Simulation summary

crystal & symmetry & system & theory & result & observed \\
\hline
InGaP$_2$ & No. 156 & - & GLLB-SC & calculated min. direct gap 1.350 eV & InGaP2 (alloy, F-43m): band gap = 1.9 eV (295 K) \\
Ge6SnSi3C6 & Pm & +1% biaxial strain in the (001) plane & LDA & calculated min. direct gap 0.324 eV & - \\
Ga$_3$PAs$_2$ & No. 119 & - & PBE0 & calculated min. direct gap 2.217 eV & - \\
KLaHf2O6 & Amm2 & at 2.5 GPa & GGA-PBEsol & calculated min. direct gap 3.668 eV & - \\
SrCaCu4O6 & P21/m & - & r²SCAN & calculated min. direct gap 0.271 eV & - \\
Cu$_4$Zn$_2$SnGeSe$_8$ & No. 5 & at 0.5 GPa & HSE & calculated min. direct gap 1.032 eV & - \\
K2HgSiSe4 & I-42m & - & HSE12 & calculated min. direct gap 3.249 eV; harmonic average of the effective mass of holes over crystal directions 1.103 m₀ & - \\
delta-GaSe & P63mc & - & TASK & calculated min. direct gap 2.359 eV & GaSe (P63mc): band gap = 3.5 eV (film, 1 layer, 77 K, scanning tunnelling spectroscopy) \\
La$_2$CAt$_2$ & No. 164 & - & r2SCAN+D3(BJ) & calculated min. direct gap 0.560 eV & - \\
In$_2$Al$_4$P$_5$Sb & No. 156 & +1.5% biaxial strain in the (10-10) plane & r²SCAN & calculated min. direct gap 0.727 eV & - \\
zircon-type ScVO$_4$ & - & -1.2% uniaxial strain along [001] & r2SCANh & calculated min. direct gap 3.989 eV; median of the energy distribution of optical transitions 7.930 eV & unstrained ScVO4 (I41/amd): optical gap = 3.49 eV (77 K, lowest band of the luminescence excitation spectrum) \\
C6H12O2 & P-1 & - & rVV10 & calculated min. direct gap 5.093 eV & - \\
Al$_2$S$_2$Se & No. 109 & - & LDA & calculated min. direct gap 2.729 eV & - \\
Ba$_3$Sc$_2$Bi$_4$ & No. 12 & +1.5% biaxial strain in the (100) plane & HSE & calculated min. direct gap 0.943 eV & - \\
ScPS$_2$Se$_2$ & No. 1 & - & GW (G0W0 from r2SCAN) & calculated min. direct gap 2.195 eV & - \\
C$_{12}$H$_6$N$_2$O$_2$S$_2$ & No. 14 & - & evGW0@r2SCAN & calculated min. direct gap 2.696 eV & - \\
Hg$_2$SO$_4$ & No. 13 & -1.2% biaxial strain in the (001) plane & HSE06@PBE & calculated min. direct gap 4.032 eV & - \\
C$_5$H$_{10}$N$_2$O$_2$ & No. 15 & - & r2SCAN+D3(BJ) & calculated min. direct gap 5.941 eV & - \\
CaCN$_2$ & No. 122 & - & r²SCAN & calculated min. direct gap 3.977 eV & - \\
InGa3S4 & R3m & at 4 GPa & HSE06+D3(BJ) & calculated min. direct gap 2.319 eV & - \\
Cu$_3$TaS$_3$Te & No. 160 & +2% uniaxial strain along [1-100], other dimensions held & SCAN+rVV10 & calculated min. direct gap 2.315 eV & - \\
SrMgSn$_2$O$_6$ & No. 146 & on the lattice of MgCdSn2O6 & DD-RSH-CAM & calculated min. direct gap 5.995 eV & - \\
TlZnI$_3$ & No. 12 & - & r²SCAN & calculated min. direct gap 3.322 eV & - \\
CdZrF$_6$ & No. 148 & - & HSE & calculated min. direct gap 8.489 eV & - \\
InAlB$_2$N$_4$ & No. 121 & - & HSE & calculated min. direct gap 4.203 eV & - \\
GaAl$_5$P$_4$As$_2$ & No. 8 & +1% biaxial strain in the (001) plane & HSE06@PBE & calculated min. direct gap 2.247 eV & - \\
LiTaS3 & Pnma & +3% biaxial strain in the (010) plane, other dimensions held & GW (G0W0 from r2SCAN) & calculated min. direct gap 2.035 eV & - \\
ZnSnSSe & No. 186 & +0.5% biaxial strain in the (0001) plane & revM11 & calculated min. direct gap 5.341 eV & - \\
SrCuSeF & No. 129 & +0.75% biaxial strain in the (001) plane & RS-DDH & calculated min. direct gap 2.575 eV; median of the energy distribution of optical transitions 7.165 eV & SrCuSeF (P4/nmm): band gap = 2.8 eV (film, UV-vis-NIR optical transmission) \\
MgPbSnTe$_3$ & No. 156 & -3% uniaxial strain along [0001] & r2SCANh & calculated min. direct gap 0.995 eV & - \\
Cs5AuO2Se & P4/mmm & - & B1WC & calculated min. direct gap 2.461 eV; median of the energy distribution of optical transitions 7.928 eV & - \\
W2S3Te & - & sheet & evGW0@r2SCAN & calculated min. direct gap 2.605 eV & - \\